Within PET-MAD-S 1.6 (machine-learned potential), Ti2ZnGe (P4/mmm) (remark: without LO-TO splitting) is found to have a top zone-centre optical mode of 321 cm^-1.
HfSb2 (P4/nmm) was studied in HSE06 hybrid DFT (remark: without LO-TO splitting), where its top zone-centre optical mode equals 200 cm^-1.
Within HSE06 hybrid DFT, Heusler ScPd2In (Fm-3m) (on the lattice of TiPd2In) (remark: without LO-TO splitting) is found to have a top zone-centre optical mode of 239 cm^-1.
Ti6Ta3ZrHf2 (Cmmm) was studied in GGA-PBEsol (remark: without LO-TO splitting), where its top zone-centre optical mode equals 264 cm^-1.
Within GGA-PBEsol, NiZnHf (I4mm) (remark: without LO-TO splitting) is found to have a top zone-centre optical mode of 222 cm^-1.
ZnPbO2 (Pnma) (at 8 GPa) was studied in r2SCAN meta-GGA (remark: without LO-TO splitting), where its top zone-centre optical mode equals 560 cm^-1.
Within GGA-PBEsol, Sn2SiC (P3m1) (remark: without LO-TO splitting) is found to have a top zone-centre optical mode of 534 cm^-1.
AuPtIrZr (Pmmm) was studied in HSE06 hybrid DFT (remark: without LO-TO splitting), where its top zone-centre optical mode equals 186 cm^-1.
Within HSE06+D3(BJ), ScSb2Se2S2Br (C2/m) (+2% uniaxial strain along [010], other dimensions held) (remark: without LO-TO splitting) is found to have a top zone-centre optical mode of 302 cm^-1.
ZnCuIr2 (P4mm) was studied in vdW-DF2 (remark: without LO-TO splitting), where its top zone-centre optical mode equals 182 cm^-1.
Within PET-MAD-S 1.6 (machine-learned potential), AlGaIn2Sb3As (P1) (-2% biaxial strain in the (001) plane) (remark: without LO-TO splitting) is found to have a top zone-centre optical mode of 335 cm^-1.
Ni8Al3C (P422) was studied in r2SCAN meta-GGA (remark: without LO-TO splitting), where its top zone-centre optical mode equals 553 cm^-1.
ZnRhV (P4/nmm) was studied in PET-OMAD-S (machine-learned potential) (remark: without LO-TO splitting), where its top zone-centre optical mode equals 308 cm^-1.
Within GGA-PBEsol, Sn2NiCo (P-3m1) (remark: without LO-TO splitting) is found to have a top zone-centre optical mode of 243 cm^-1.
LaHO2 (P21/m) was studied in r2SCAN meta-GGA (remark: without LO-TO splitting), where its top zone-centre optical mode equals 3798 cm^-1.
Within r2SCAN meta-GGA, YNbO4 (yttrium niobate) (P2/c) (+2.4% uniaxial strain along [100], other dimensions held) (remark: without LO-TO splitting) is found to have a top zone-centre optical mode of 786 cm^-1. In the lab, unstrained YNbO4 (M fergusonite (monoclinic), C2/c) shows a highest zone-centre phonon of 815 cm⁻¹ (powder, Raman-active modes only, Raman spectroscopy).
Cu2Ge2STe3 (R3m) was studied in MACE-MPA-0 (machine-learned potential) (remark: without LO-TO splitting), where its top zone-centre optical mode equals 185 cm^-1.
B4NP2As (R3m) was studied in GFN1-xTB (tight binding) (remark: without LO-TO splitting), where its top zone-centre optical mode equals 924 cm^-1.
SnMnAg2Se4 (I-42m) (on the lattice of Ag2CdSnSe4) was studied in GGA-PBEsol (remark: without LO-TO splitting), where its top zone-centre optical mode equals 204 cm^-1.
L12 Pd3Ti (Pm-3m) (-1.5% biaxial strain in the (111) plane) was studied in HSE06 hybrid DFT (remark: without LO-TO splitting), where its top zone-centre optical mode equals 242 cm^-1.
Sc3SnO (Pm-3m) was studied in GGA-PBEsol (remark: without LO-TO splitting), where its top zone-centre optical mode equals 451 cm^-1.
AlInHg2I4 (P1) (+2.25% biaxial strain in the (001) plane) was studied in HSE06 hybrid DFT (remark: without LO-TO splitting), where its top zone-centre optical mode equals 338 cm^-1.
Within PBEsol+SOC, Ca2C (Fm-3m) (remark: without LO-TO splitting) is found to have a top zone-centre optical mode of 258 cm^-1.
HfTiO4 (I-4m2) was studied in r2SCAN meta-GGA (remark: without LO-TO splitting), where its top zone-centre optical mode equals 684 cm^-1.
Within HSE06 hybrid DFT, wurtzite BeTe (P63mc) (at 1 GPa) (remark: without LO-TO splitting) is found to have a top zone-centre optical mode of 524 cm^-1. Measurements on BeTe (F-43m) find a highest zone-centre phonon of 461 cm⁻¹ (film, Raman scattering).
Within MACE-MPA-0 (machine-learned potential), WNb4 (I4/m) (+1.5% biaxial strain in the (001) plane, other dimensions held) (remark: without LO-TO splitting) is found to have a top zone-centre optical mode of 207 cm^-1.
ZrGeSb (P4/nmm) (+2% uniaxial strain along [001]) was studied in HISS (remark: without LO-TO splitting), where its top zone-centre optical mode equals 213 cm^-1.
2H-tantalum disulfide (+1.5% biaxial strain in the (0001) plane) was studied in r2SCAN+D3(BJ) (remark: without LO-TO splitting), where its top zone-centre optical mode equals 403 cm^-1. In experiments on unstrained TaS2 (2H, P63/mmc), the highest zone-centre phonon is 400 cm⁻¹ (Raman spectroscopy).
CrLi2OF5 (Cm) was studied in GGA-PBEsol (remark: without LO-TO splitting), where its top zone-centre optical mode equals 1067 cm^-1.
MgHfIrGa (F-43m) was studied in SevenNet-0 (machine-learned potential) (remark: without LO-TO splitting), where its top zone-centre optical mode equals 230 cm^-1.
InHgPTe (R3m) (+1.5% biaxial strain in the (10-10) plane) was studied in PET-MAD-S 1.6 (machine-learned potential) (remark: without LO-TO splitting), where its top zone-centre optical mode equals 290 cm^-1.
scheelite-type calcium molybdate (-1% biaxial strain in the (001) plane) was studied in GGA-PBEsol (remark: without LO-TO splitting), where its top zone-centre optical mode equals 883 cm^-1. When unstrained CaMoO4 (I41/a) is measured, the highest zone-centre phonon is 879 cm⁻¹ (spontaneous Raman).